Compound  Space group  System  expt.  Method  Remark  Result
MgLa2Al7  P-4m2  -  -  DFT-PBEsol  -  room-temperature resistivity 33.4 μΩ cm
rhombohedral NbKO3  R3m  +2% (0001) biaxial strain  -  DFT (LDA)  -  calculated energy gap 2.44 eV
layered NbLiO2  -  uniaxial strain ε = -1% along [11-20]  unstrained NbLiO2 (P63/mmc): volume = 9.66 Å³/atom (diffraction)  DFT-r2SCAN  -  cell volume per atom 9.5 A^3/atom
ordered ZnSe0.25S0.5Te0.25  I-4  -2% (100) biaxial strain  -  DFT-PBEsol  -  cell volume per atom 21.6 A^3/atom
ZrSe2  R-3m  2 GPa  -  DFT (LDA)  -  cell volume per atom 23.7 A^3/atom
NiPt3Si8  Pm-3m  -  -  DFT-PBEsol  -  bulk modulus B 155 GPa
In4Rh3  Cmmm  -  -  DFT-r2SCAN  -  average DOS within approximately ±0.2 eV of the Fermi level 0.442 states/eV per atom
AgSr2O4  I4/mmm  -  -  DFT-PBEsol  -  lowest zone-centre optic mode frequency (negative when imaginary) 86.37 1/cm
Ge3InGaTe6  R3m  constrained to the Ge3BiGaTe6 lattice  -  DFT (LDA)  -  average DOS within approximately ±0.4 eV of the Fermi level 0.308 states/eV per atom
TlCu4Mg  F-43m  -  -  DFT-HSE06  -  average DOS within approximately ±0.2 eV of the Fermi level 0.381 states/eV per atom
ReGaSi  P4/nmm  -  -  PET-OMat-S (machine-learned potential)  -  cell volume per atom 14.0 A^3/atom
AlCd2  Cmmm  -  -  vdW-DF-cx  -  calculated energy gap 0.00 eV
ZrNbCB  P4/mmm  -  -  MACE-MPA-0 (machine-learned potential)  without LO-TO splitting  top zone-centre optical mode 599 1/cm
ordered Sc0.5Al0.25Ga0.25N  R3m  -  -  DFT (LDA)  -  cell volume per atom 9.8 A^3/atom
HgAg2SiS2Se2  Fmm2  -  -  DFT-HSE06  -  calculated energy gap 1.08 eV
rhombohedral FeLaO3  R-3c  +1.2% (0001) biaxial strain  unstrained FeLaO3 (orthorhombic perovskite, Pnma): ordered moment = 4.6 μB (for Fe)  PBEsol+SOC  -  average DOS within approximately ±0.2 eV of the Fermi level 0.558 states/eV per atom; maximum site-projected spin moment 3.269 μB; max. abs. orbital moment on a single atom 0.057 μB
Zn5CaP4  P-3m1  -  -  DFT-HSE06  doubtful  calculated min. direct gap 1.420 eV
cubic ZnLiSb  -  -  -  DFT-PBEsol  -  cell volume per atom 20.7 A^3/atom
In7P3Bi2Sb2  R3m  -  -  DFT-r2SCAN  -  cell volume per atom 31.8 A^3/atom
ordered PbS0.4Te0.6  C2/m  -  -  DFT (LDA)  -  modulus of rigidity (Hill average) 32.52 GPa; Hill Young's modulus EH 81.40 GPa; Poisson's ratio (Hill) 0.252; longitudinal acoustic velocity (polycrystalline average) 3.387 km s⁻¹; speed of sound (shear waves, polycrystal) 1.951 km s⁻¹
ZrAs2O6F2  P-3m1  -  -  GAM  doubtful: it includes the strain energy of another functional's geometry  heat of formation -1.92 eV atom⁻¹
Pt2Cd  P-3m1  -  -  DFT-PBEsol  -  room-temperature resistivity 6.0 μΩ cm
Hg3Pt2Sr  P6/mmm  sheared by +3.38% between the [0001] and [11-20] axes  -  MACE-MPA-0 (machine-learned potential)  -  strain energy Es 2.492 meV/atom; stress in shear 1.002 GPa
HfTiCAs  P-6m2  -  -  SCAN  -  heat of formation -1.03 eV atom⁻¹
Sn2Mg  R32  -  -  DFT-r2SCAN  -  density ρ 5.808 g/cm3; avg. NN distance rNN 3.222 Å; cell parameter a 5.724 Å; cell parameter along the c axis 15.82 Å; average Sn-site bond length (12 nearest neighbors) 3.282 Å
Al3P2As  Imm2  -  -  DFT (LDA)  -  heat of formation -0.56 eV atom⁻¹
CuRbTe  P6_3/mmc  -  -  DFT-HSE06  -  calculated energy gap 1.53 eV
Ni5V  C2/m  +1.5% strain along the [001] axis, no transverse cell relaxation  -  optB86b-vdW  -  average DOS within approximately ±0.2 eV of the Fermi level 1.052 states/eV per atom
B4AsP3  P-43m  -  -  DFT (LDA)  -  cell volume per atom 11.8 A^3/atom
ordered ZnS0.5Se0.5  P-4m2  +0.8% (001) biaxial strain  -  DFT-HSE06  -  calculated energy gap 2.79 eV
Hf2N2Se  Immm  -  -  WC  -  hole effective mass (harmonic mean over directions) 0.357 mₑ
MoTa5  P-3m1  -  -  DFT-HSE06  -  average DOS within approximately ±0.2 eV of the Fermi level 0.802 states/eV per atom; modulus of rigidity (Hill average) 71.42 GPa; Hill Young's modulus EH 192.8 GPa; elastic tensor component C11 303.2 GPa; elastic tensor component C12 179.3 GPa; elastic tensor component C13 164.4 GPa